According to DFT (PBEsol), C3 Si2 (space group C2/m, No. 12) has a mean electron effective mass of 0.58 m_e.
According to non-SCC DFTB+LJ (tight binding), C22H14N2 (space group P21/c) (at 2 GPa) (remark: doubtful) has a mean electron effective mass of 6.68 m_e.
At the SCAN level, Br1 H4 In1 Na2 O4 (space group P4/nmm, No. 129) shows a mean electron effective mass of 0.43 m_e.
At the GFN1-xTB (tight binding) level, S3 Se5 W4 (space group Pm, No. 6) (-1.6% biaxial strain in the (001) plane) (remark: doubtful: it relaxed to a cell whose proportions differ from the given one's by over 8%) shows a mean electron effective mass of 0.54 m_e.
According to r²SCAN+rVV10+SOC, C₄H₁₂F₄O₂Te₂Pb₂ (space group P-1, No. 2) (at 4.5 GPa) has a mean electron effective mass of 0.77 m_e.
According to HSE03, Cd1 Mg2 S4 Zn1 (space group P3m1, No. 156) has a mean electron effective mass of 0.23 m_e.
According to DFT (r2SCAN), O8 S1 Se1 Te2 (space group Cm, No. 8) (+1% uniaxial strain along [010]) has a mean electron effective mass of 0.54 m_e.
At the OFR2 level, bismuth oxyselenide (space group I4/mmm, No. 139) (-0.75% uniaxial strain along [100]) (remark: doubtful: the result may have an error that comes from the set-up or the analysis) shows a mean electron effective mass of 0.17 m_e. In experiments on unstrained Bi2O2Se (I4/mmm), the electron mass is 0.13 m_e (in the basal plane, Shubnikov-de Haas oscillations).
According to DFT (PBEsol), Cd3 Hg2 S8 Zn3 (space group P3m1, No. 156) has a mean electron effective mass of 0.09 m_e.
At the DFT-LDA level, Ba1 Cl1 Se2 Y1 (space group P4/mmm, No. 123) shows a mean electron effective mass of 0.34 m_e.
At the DFT (r2SCAN) level, O8 P2 Rb1 V1 (space group C2/m, No. 12) (remark: doubtful) shows a mean electron effective mass of 1.50 m_e.
According to DFT (r2SCAN), C₃₈H₂₂ (space group P2₁/c, No. 14) (at 0.5 GPa) (remark: doubtful) has a mean electron effective mass of 2.96 m_e.
According to DFT (r2SCAN), Au2AlGaO4 (space group R-3m) has a mean electron effective mass of 0.46 m_e.
At the hybrid DFT (HSE06) level, Pb1 S4 Sb2 (space group R-3m, No. 166) shows a mean electron effective mass of 0.23 m_e.
At the DFT (PBEsol) level, Al1 Mg2 Na1 S3 Se1 (space group Cm, No. 8) shows a mean electron effective mass of 0.25 m_e.
At the DFT (PBEsol) level, CdTiO3 (space group Pnma) (+0.8% uniaxial strain along [001]) shows a mean electron effective mass of 0.81 m_e.